Within r²SCAN, Ni4Pt4Cu5 [I4/m] is found to have a magnetization of 0.29 T and a spin polarization at EF of -67 %.
Mn2Co4GaGe [R-3m] was studied in r²SCAN, where its magnetization equals 1.18 T and its spin polarization at EF equals 56 %.
Within r²SCAN, Y8CuAl2 [C2/m] is found to have a magnetization of 0.053 T and a spin polarization at EF of 4 %.
CrCu7 [Fm-3m] was studied in r²SCAN, where its magnetization equals 0.52 T and its spin polarization at EF equals -30 %.
Within r²SCAN, Y6NpO12 [R-3] is found to have a magnetization of 0.044 T.
In the lab, SrCoO3 (cubic perovskite, Pm-3m) shows a saturation moment per atom of 0.5 μB. Within r2SCAN+U, SrCoO3 [P63/mmc] is found to have a magnetization of 0.20 T.
FrCoVF6 [C2/m] was studied in r2SCAN+U, where its magnetization equals 0.081 T.
RbK2(CO3)2 [R-3m] was studied in r²SCAN, where its magnetization equals 0.061 T and its spin polarization at EF equals -100 %.